First-principles data

Formula, Space group, Functional, Result, expt.
In4Al3N7, I-4m2, PBEsol, VRH shear modulus G 73.65 GPa; Hill-averaged Young's modulus 191.8 GPa; C11 288.6 GPa; C12 63.12 GPa, -
TeSeF, P-1, rVV10, VRH shear modulus G 14.06 GPa; Hill-averaged Young's modulus 36.66 GPa; polycrystalline Poisson's ratio ν (Hill average) 0.304, -
Ag2CdGeSeTe3, Cm, SevenNet-0 (machine-learned potential), VRH shear modulus G 8.62 GPa; Hill-averaged Young's modulus 24.08 GPa; polycrystalline Poisson's ratio ν (Hill average) 0.397; longitudinal wave speed cL in a polycrystal 2.990 km/s; aggregate shear-wave velocity VS 1.235 km/s; Debye temperature derived from elastic moduli 131.5 K, -
V-Pd-Cu-Au compound VPd6CuAu, Cm, SevenNet-l3i5 (machine-learned potential), VRH shear modulus G 45.56 GPa; Hill-averaged Young's modulus 125.0 GPa; Γ-point frequency of the computational cell's topmost phonon branch 194.1 cm⁻¹; excess enthalpy over a mechanical mixture of C2/m VPd6Au2 and C2/m VPd6Cu2 7.259 meV per atom; polycrystalline Poisson's ratio ν (Hill average) 0.371; longitudinal wave speed cL in a polycrystal 4.378 km/s, -
Ti2V2C3N, R-3m, SevenNet-l3i5 (machine-learned potential), VRH shear modulus G 159.0 GPa; Hill-averaged Young's modulus 403.2 GPa; C11 481.1 GPa; C12 170.6 GPa; C13 208.7 GPa; C33 472.0 GPa, "Ti2V2C3N (alloy, Fm-3m): Young's modulus = 450 GPa (sound velocity)"
Co-Pd compound CoPd8, I4/mmm, EAM (force field), VRH shear modulus G 55.83 GPa; Hill-averaged Young's modulus 153.3 GPa; C11 291.2 GPa; C12 132.3 GPa; C13 179.5 GPa; C33 243.9 GPa, -
sodium silver zirconium selenide NaAg3ZrSe4, P-43m, Hartree-Fock, VRH shear modulus G 5.89 GPa; Hill-averaged Young's modulus 15.57 GPa; C11 30.93 GPa; C12 6.44 GPa; C44 3.43 GPa; polycrystalline Poisson's ratio ν (Hill average) 0.322, -
Ti-Au-Al compound TiAuAl, F-43m, r²SCAN, VRH shear modulus G 61.49 GPa; Hill-averaged Young's modulus 159.5 GPa; C11 189.1 GPa; C12 101.7 GPa; C44 77.30 GPa; polycrystalline Poisson's ratio ν (Hill average) 0.297, -